{"compound": "MoTi2N3", "space_group": "Immm", "system": "at 6 GPa", "method": "LDA", "calculated band gap [eV]": 0.00}
{"compound": "ZnS", "space_group": "P42/mnm", "method": "rVV10", "remark": "doubtful: it includes the strain energy of another functional's geometry", "formation energy [eV/atom]": -0.88, "measured": "ZnS (F-43m): formation enthalpy = -206.1 kJ/mol"}